Computed values

Within PET-OMat-S (machine-learned potential), raspite (lead tungstate) (space group P2₁/c) is found to have a mean atomic volume of 16.0 Å^3/atom. Experiment gives it a volume of 14.89 Å³/atom (diffraction). Within DFT-LDA, monoclinic ordered In₀.₅Al₀.₅P₀.₅Sb₀.₅ (space group Pm) is found to have an E_form of -0.19 eV atom⁻¹. B2 AlRu was studied in rSCAN, where its mean atomic volume equals 13.3 Å^3/atom. When AlRu (Pm-3m) is measured, the volume is 13.39 Å³/atom (diffraction). Within LAK, cubic titanium orthosilicate (TiSiO₄) (space group F4̄3m) (biaxial ε∥ = +0.75%, (001) plane) is found to have an E(ε) − E(0) of 0.554 meV atom⁻¹ and an average in-plane stress (σxx + σyy)/2 (tensile > 0) of 0.690 GPa. Within PET-MAD-S 1.6 (machine-learned potential), rhombohedral Ge₃C (space group R3m) (under 8 GPa pressure) is found to have a mean atomic volume of 15.8 Å^3/atom. monoclinic Ba₃Al₂ZrO₈ (space group Cm) was studied in SevenNet-0 (machine-learned potential) (remark: without LO-TO splitting), where its highest optical phonon frequency at Γ equals 718 cm-1. Within WC, TaSiC2 (space group P3m1) is found to have a N(E) within ~0.4 eV of EF of 0.299 states/eV per atom. monoclinic ordered CdW₀.₅Mo₀.₅O₄ (space group P2) (under uniaxial strain of +2.4% in the [001] direction) was studied in DFT (PBEsol), where its distance from molybdenum to the furthest atom in its first coordination sphere equals 1.919 Å and its mean ε_trans equals -0.865 %. trigonal Zn₃SSe₂ (space group P3m1) was studied in GLLB-SC, where its me* equals 0.15 mₑ. Within DFT (r2SCAN), a sheet of GeIn2Te4 is found to have a vacuum work function of 5.32 eV. Within PET-MAD-S 1.6 (machine-learned potential), spinel zinc indate (under uniaxial strain of -2.4% in the [001] direction) is found to have an E(ε) − E(0) of 2.889 meV atom⁻¹ and a uniaxial tensile stress (negative in compression) of -2.912 GPa. Within DFT (PBEsol), a 2D sheet of vanadium disulfide (VS₂) (uniaxial strain of +1.5% in the sheet plane, transverse to the shortest primitive vector) (remark: without LO-TO splitting) is found to have a highest optical phonon frequency at Γ of 448 cm-1. orthorhombic InAuO (space group Cmme) was studied in DFT (PBEsol), where its N(E) within ~0.4 eV of EF equals 0.136 states/eV per atom. westerveldite (iron arsenide) was studied in WC (remark: doubtful), where its N(E) within ~0.2 eV of EF equals 0.285 states/eV per atom. Within r2SCAN+D3(BJ)-ATM, 3R-indium monoselenide is found to have a lowest q = 0 optical phonon frequency ν_opt (minus sign if imaginary) of 40.40 cm-1. cubic MgLi₂Sn (space group Fm3̄m) was studied in PW91, where its N(E) within ~0.2 eV of EF equals 0.237 states/eV per atom and its ⟨vF⟩ equals 7.937 10⁵ m/s.